Calculated properties

Calculations on CaZnP (#12) (ε_[010] = +1%, uniaxial) with GW (G0W0 from r2SCAN) yield a calculated minimum direct energy gap of 1.493 eV.
Calculations on Al3P2As (#115) with PET-OMat-S+D3(BJ) (machine-learned potential) yield a C44 of 57.64 GPa, a Poisson's ratio (Hill) of 0.276, an empirically predicted hardness HV of 6.622 GPa, a polycrystalline longitudinal elastic wave velocity vl of 7.036 km s⁻¹, an isotropic aggregate VS of 3.914 km s⁻¹ and a Debye temperature from elastic constants of 469.9 K.
With rev-vdW-DF2, we obtain for B2 VRu (+2% equibiaxial strain in (110)) an atomic volume of 14 A^3/atom. In experiments on unstrained VRu (Pm-3m), the volume is 13.50 Å³/atom (diffraction).
Calculations on chalcopyrite CdGeP2 (I-42d) (+0.5% biaxial strain in the (001) plane) with GGA-PBEsol (remark: without LO-TO splitting) yield a highest Γ-point phonon frequency of 376 cm^-1.
With GGA-PBEsol, we obtain for MoFeCoSi (#216) a net magnetic moment μ of 0.7 μB per atom.
With r²SCAN, we obtain for CdZnPb2Sb4 (#82) a formation energy of 0.0 eV atom⁻¹.
Calculations on TaWSe3Te (#156) with r2SCAN+rVV10 yield an atomic volume of 23 A^3/atom.
With r²SCAN, we obtain for Sr2PN (#8) a formation energy of -0.7 eV atom⁻¹.
Calculations on Au5SiP (#123) with HSE yield an atomic volume of 18 A^3/atom.
Calculations on Ti2Pt2Ni2InAl (#115) (ε_[001] = +1%, uniaxial) with HSE yield a min. optical phonon freq. at Γ (imag. as negative) of 61.07 cm^-1.
With r²SCAN, we obtain for ScZrBi (#129) a formation energy of -0.6 eV atom⁻¹.
Calculations on Y2Co4AlGa3 (#38) with HSE (remark: without LO-TO splitting) yield a highest Γ-point phonon frequency of 385 cm^-1.
With DD-RSH-CAM, we obtain for MgBe2ZnSe4 (P-42m) a calculated band gap of 4.1 eV.
With GGA-PBEsol, we obtain for Ga3AlN2As2 (#160) (cell parameters taken from Ga3AlN2P2) a min. optical phonon freq. at Γ (imag. as negative) of 43.89 cm^-1.
With SevenNet-l3i5 (machine-learned potential), we obtain for HfMoGe (#62) an atomic volume of 17 A^3/atom.
Calculations on W3VN4 (#156) with PET-OMat-S (machine-learned potential) yield a bulk modulus of 280 GPa.
Calculations on ZrPtSe2Te2 (P3m1) (+0.75% uniaxial strain along [11-20]) with r2SCAN+D3(BJ) yield a length of lattice vector a of 3.871 Å, a lattice parameter c of 11.87 Å, a density of 7.504 g/cm3, a mean NN distance of 2.676 Å, a smallest first-neighbour distance of selenium of 2.571 Å and a d_max from Se to its first coordination shell of 2.697 Å.
With r2SCAN+D3(BJ), we obtain for MgZn2Se3 (#8) a reciprocal of the direction-averaged inverse hole effective mass of 0.387 m_0 and an excess enthalpy over a mechanical mixture of R3m MgSe and R3m ZnSe of 14.41 meV per atom.
With PBEsol+DMFT, we obtain for TiVB4 (#191) a long-time d-shell moment in the paramagnet (maximum over sites) of 0.132 μB, a largest unscreened (instantaneous) d-shell local moment of 1.772 μB and a quasi-particle mass in units of the bare band mass of 1.159.
With r²SCAN, we obtain for Na2InBiIBr5 (P1) a formation energy of -1.3 eV atom⁻¹.
Calculations on Au2ZnSiS2Se2 (#5) with MACE-MPA-0 (machine-learned potential) yield a min. optical phonon freq. at Γ (imag. as negative) of 13.19 cm^-1.
With GGA-PBEsol, we obtain for W4TiC5 (#187) a spin polarisation near the Fermi level of 16.81 %, a Voigt–Reuss–Hill shear modulus of 215.3 GPa, an E_VRH of 539.2 GPa, a C11 of 644.0 GPa, a C12 of 228.0 GPa and a C13 of 165.0 GPa.
With r²SCAN, we obtain for HfTiSi (#129) (ε_[110] = +0.8%, uniaxial) a length of lattice vector a of 3.772 Å, a lattice parameter c of 7.247 Å, a density of 8.194 g/cm3, a mean NN distance of 2.690 Å, a smallest first-neighbour distance of hafnium of 2.748 Å and a d_max from Hf to its first coordination shell of 2.772 Å.
With GGA-PBEsol, we obtain for AgCuSn (#107) a min. optical phonon freq. at Γ (imag. as negative) of 97.16 cm^-1.
With HSE12, we obtain for VMo3 (#123) a Debye temperature from elastic constants of 485.8 K.
Calculations on AlPO3Se (#1) with HSE yield a calculated minimum direct energy gap of 4.982 eV.
With HSE03, we obtain for PtRh2Cu (#65) a calculated band gap of 0.0 eV.
With GGA-PBEsol, we obtain for Ga2Al3As4Bi (#160) a min. optical phonon freq. at Γ (imag. as negative) of 30.21 cm^-1, a direction-averaged lattice contribution to the thermal conductivity at room temperature of 11.03 W/m-K, a κph(300 K) perpendicular to the c axis of 14.26 W/m-K and an average lattice thermal conductivity of the isotopically pure crystal at room temperature of 11.11 W/m-K.
With r²SCAN, we obtain for La7Al (Fm-3m) an electronic DOS in a window of about ±0.2 eV centered on the Fermi energy of 1.286 states/eV per atom.
With r²SCAN, we obtain for LiCu3TiS4 (#215) a min. optical phonon freq. at Γ (imag. as negative) of 82.85 cm^-1.
Calculations on RhPtAl2 (#65) with GGA-PBEsol yield a bulk modulus of 207 GPa.
Calculations on Pb4Hg2Se3Te3 (Cm) with SevenNet-l3i5 (machine-learned potential) (remark: doubtful: the cell is unstable against strain in DFT) yield a Voigt–Reuss–Hill shear modulus of 11.98 GPa, an E_VRH of 29.02 GPa, a Poisson's ratio (Hill) of 0.211, a polycrystalline longitudinal elastic wave velocity vl of 2.015 km s⁻¹, an isotropic aggregate VS of 1.219 km s⁻¹ and a Debye temperature from elastic constants of 126.7 K.